Calculated properties

r2SCAN+rVV10 predicts that Al1 B1 N2 in R3m, #160 has a volume of 8 Å³/atom.
PBE+D3(BJ) gives TiSnSe4 in P-3m1 a volume of 23 Å³/atom.
PET-OMat-S (machine-learned potential) gives Ag2 Al1 Mg1 in Fm3̄m, #225 a volume of 17 Å³/atom.
GFN1-xTB (tight binding) predicts that ordered Ge₀.₅Si₂.₅N₄ in Pm, #6 (under biaxial strain of -1.5% in the (010) plane) has a volume of 11 Å³/atom.
GGA-PBE gives akimotoite (MgSiO₃) in R3̄, #148 a volume of 9 Å³/atom. In the lab, MgSiO3 (R-3) shows a volume of 8.75 Å³/atom (diffraction).
GGA-PBEsol predicts that Ag2 Cu4 Ni1 Pt1 in P4/mmm, #123 (under biaxial strain of +2.4% in the (001) plane) has a volume of 13 Å³/atom.
PW91 gives MgGeN2 in P3m1 (-0.8% uniaxial strain along [0001]) a volume of 13 Å³/atom.
GGA-PBE gives Nb1 O6 Pb2 Ru1 in P4/mmm, #123 a volume of 13 Å³/atom.